compound & space group & case & method & remark & result & experiment \\
\hline
tetragonal NiGe & P4/nmm, no. 129 & -4.5% equibiaxial strain in (110) & DFT (PBEsol) & - & V/N 12 Å^3/atom & unstrained NiGe (Pnma): volume 13.40 Å³/atom (diffraction) \\
tetragonal BiAlO$_{2}$S & P4mm, no. 99 & - & DFT-LDA & - & V/N 15 Å^3/atom & - \\
tetragonal ordered Mg$_{0.2}$Zn$_{0.8}$O & I4/m, no. 87 & - & r2SCAN meta-GGA & doubtful & harmonic mean of the directional hole effective masses 0.972 mₑ & - \\
trigonal Pb$_{3}$Sn$_{3}$S$_{2}$Se$_{4}$ & P-3m1, no. 164 & +2.25% strain along the [1-100] axis, no transverse cell relaxation & r2SCAN meta-GGA & without LO-TO splitting & top zone-centre optical mode 222 1/cm & - \\
orthorhombic Mg$_{2}$CdSe$_{2}$Te & Cmc2$_{1}$, no. 36 & - & r2SCAN+D3(BJ) & doubtful: it includes the strain energy of another functional's geometry & ΔH$_{f}$ -1.1 eV per atom & - \\
orthorhombic HfRhSi$_{2}$ & Pmn2$_{1}$, no. 31 & - & HSE06 hybrid DFT & - & V/N 15 Å^3/atom & - \\
hexagonal Xe & P6$_{3}$/mmc, no. 194 & - & DFT-LDA & - & lowest optical-branch frequency at the BZ center (negative for an imaginary mode) 24.10 1/cm & - \\
monoclinic Ga$_{2}$In$_{2}$As$_{2}$PSb & P2, no. 3 & - & r2SCAN meta-GGA & - & mean bond length between the In site and its 4 nearest neighbours 2.649 angstrom & - \\
trigonal W$_{2}$Ti$_{4}$C$_{5}$Si & P3m1, no. 156 & using the W$_{2}$Mo$_{4}$C$_{5}$Si cell parameters & optB88-vdW & - & density of states N(E) averaged over approximately E$_{F}$ ± 0.4 eV 0.539 states/eV per atom & - \\
triclinic AlAsS$_{3}$Se & P1, no. 1 & - & DFT (PBEsol) & - & ΔH$_{f}$ -0.4 eV per atom & - \\
orthorhombic TaNb$_{2}$Al$_{9}$ & Fmmm, no. 69 & - & OFR2 & - & V/N 16 Å^3/atom & - \\
cubic InNbF$_{6}$ & Fm-3m, no. 225 & - & AM05 & - & V/N 26 Å^3/atom & - \\
monoclinic Ta$_{2}$W$_{2}$CN$_{3}$ & Pm, no. 6 & - & r2SCAN meta-GGA & - & ΔH$_{f}$ -0.8 eV per atom & - \\
tetragonal Ba$_{2}$SrCa$_{7}$Cd$_{2}$ & I4mm, no. 107 & - & rev-vdW-DF2 & doubtful: it includes the strain energy of another functional's geometry & ΔH$_{f}$ -0.1 eV per atom & - \\
hexagonal HfNiP & P-6m2, no. 187 & -2.4% equibiaxial strain in (0001) & r2SCAN+SOC & - & V/N 14 Å^3/atom & - \\
Cd4MgS5 & R3m & - & DFT (PBEsol) & - & bulk modulus K 60 GPa & - \\
ZrTi2CuGa2 & I4/mmm & - & HSE06 hybrid DFT & - & ΔH$_{f}$ -0.3 eV per atom & - \\
CuGaSn & F-43m & - & HSE03 & - & calculated band gap 0.0 eV & - \\
monoclinic Ba$_{2}$LaZrO$_{6}$ & C2/m, no. 12 & at 8 GPa & r2SCAN meta-GGA & - & maximum distance from Zr to its first-shell neighbors 2.074 angstrom; volume change -6.276 % & - \\
cubic LiHfIrSn & F-43m, no. 216 & - & r2SCAN meta-GGA & - & average lattice thermal conductivity at 300 K 16.23 W m⁻¹ K⁻¹; orientation-averaged phonon thermal conductivity at 300 K for isotopically pure material 17.01 W m⁻¹ K⁻¹ & - \\
tetragonal Hf$_{2}$RhAu$_{3}$ & P4mm, no. 99 & - & HSE06 hybrid DFT & - & lowest optical-branch frequency at the BZ center (negative for an imaginary mode) 70.73 1/cm & - \\
tetragonal GeSi$_{2}$C$_{2}$Sn & I-4m2, no. 119 & - & PET-OMat-S (machine-learned potential) & - & V/N 16 Å^3/atom & - \\
monoclinic HfSnSe$_{4}$ & P2/m, no. 10 & using the HfTiSe$_{4}$ cell parameters & HSE06+D3(BJ) & doubtful & calculated direct gap E$_{g}$,dir 0.982 eV & - \\
berndtite (SnS$_{2}$) & P-3m1, no. 164 & - & DD-RSH-CAM & - & calculated band gap 2.5 eV & band gap 2.2 eV (CdI2 type, berndtite) \\
orthorhombic GeS & - & under +4.5% shear between [010] and [100] & DFT-LDA & doubtful: it relaxed to a cell whose proportions differ from the given one's by over 8% & lowest optical-branch frequency at the BZ center (negative for an imaginary mode) 51.05 1/cm & - \\
tetragonal KNaMg$_{2}$As$_{2}$ & P4mm, no. 99 & - & DFT (PBEsol) & - & modulus of rigidity (Hill average) 16.52 GPa; E$_{VRH}$ 42.17 GPa; C11 73.86 GPa; C12 7.94 GPa; C13 19.36 GPa & - \\
trigonal Cd$_{3}$SnS$_{2}$Te$_{2}$ & P3m1, no. 156 & at 6 GPa & LC-ωPBE+SOC & - & calculated direct gap E$_{g}$,dir 4.979 eV & - \\
Fe4AsP & Imma & - & PBEsol+DMFT & not the ground state & calculated band gap 0.0 eV & - \\
Ga4N3P & Cm & - & r2SCAN meta-GGA & - & crystallographic density D$_{x}$ 5.439 g/cm3; mean NN distance 2.013 angstrom; unit cell dimension a 12.43 angstrom; b-axis length 3.356 angstrom; lattice parameter c 5.810 angstrom; ∠(a, c) of the conventional cell 117.6 deg & - \\
trigonal Ni$_{2}$Zn$_{2}$Ge & P-3m1, no. 164 & - & PET-OMat-S (machine-learned potential) & - & lowest optical-branch frequency at the BZ center (negative for an imaginary mode) 105.4 1/cm & - \\
orthorhombic Ag$_{2}$POF$_{5}$ & Imm2, no. 44 & - & DFT (PBEsol) & without LO-TO splitting & top zone-centre optical mode 902 1/cm & - \\
hexagonal Ba$_{2}$Ag$_{2}$AsSb & P-6m2, no. 187 & - & B3LYP & - & calculated band gap 0.6 eV & - \\